Calculated properties

- tetragonal AgAlTe$_{2}$ (space group I-42d): HSE calculated E$_{g}$ 2.12 eV; vs observed: band gap = 2.27 eV
- monoclinic LiInTeSe (space group Cc): HSE calculated E$_{g}$ 2.26 eV
- K3TaSe4 (space group I-43m): r2SCAN+rVV10 calculated E$_{g}$ 2.28 eV
- orthorhombic Al$_{2}$SiTe (space group Pna2$_{1}$): HSE calculated E$_{g}$ 1.62 eV
- gamma-Ca$_{2}$GeO$_{4}$: HSE calculated E$_{g}$ 5.44 eV
- α-SnO (space group P4/nmm): HSE calculated E$_{g}$ 0.27 eV; vs observed: band gap = 0.7 eV
- orthorhombic CsSmZnTe$_{3}$ (space group Cmcm): HSE06+D3 (remark: 4f levels left out) calculated E$_{g}$ 1.88 eV
- monoclinic Sn$_{3}$WO$_{6}$ (space group C2/c): HSE calculated E$_{g}$ 2.46 eV
- rhombohedral Li$_{4}$CaP$_{2}$ (space group R-3m): HSE calculated E$_{g}$ 1.74 eV
- cubic CeIrSi (space group P2$_{1}$3): r²SCAN calculated E$_{g}$ 0.00 eV
- RbMnGaF6 (space group Pnma): HSE calculated E$_{g}$ 4.69 eV
- hexagonal TaMn$_{2}$ (space group P6$_{3}$/mmc), no spin: r²SCAN calculated E$_{g}$ 0.00 eV
- wurtzite-stannite Cu$_{2}$CdSiS$_{4}$: HSE06+D3 calculated E$_{g}$ 2.49 eV; vs observed: band gap = 2.45 eV (wurtz-stannite, 300 K, indirect)
- tetragonal ordered Mg$_{0.5}$Zn$_{0.5}$SiAs$_{2}$ (space group I-4): r2SCAN+rVV10 calculated E$_{g}$ 1.42 eV
- triclinic AgHf$_{12}$Sn$_{3}$O$_{32}$ (space group P1): HSE calculated E$_{g}$ 1.67 eV
- monoclinic LaBi$_{3}$Te$_{6}$ (space group C2/m): HSE calculated E$_{g}$ 1.24 eV
- tetragonal MnIrO$_{4}$ (space group I4$_{1}$md): HSE calculated E$_{g}$ 1.26 eV
- cubic Ti$_{4}$WIr$_{3}$ (space group Im-3m): r²SCAN calculated E$_{g}$ 0.00 eV
- triclinic K$_{4}$HfO$_{4}$ (space group P-1): HSE calculated E$_{g}$ 4.36 eV
- cubic ordered In$_{0.25}$Al$_{0.75}$Sb (space group P-43m): HSE calculated E$_{g}$ 1.50 eV
- tetragonal MgAs$_{4}$ (space group P4$_{1}$2$_{1}$2): HSE calculated E$_{g}$ 1.45 eV
- triclinic Zr$_{3}$W(P$_{2}$O$_{7}$)$_{4}$ (space group P1): HSE calculated E$_{g}$ 1.83 eV
- Cu2BeSnTe4 (space group I-4): r2SCAN+rVV10 calculated E$_{g}$ 0.24 eV
- monoclinic Sr$_{2}$MgTeO$_{6}$ (space group C2/m): HSE calculated E$_{g}$ 4.71 eV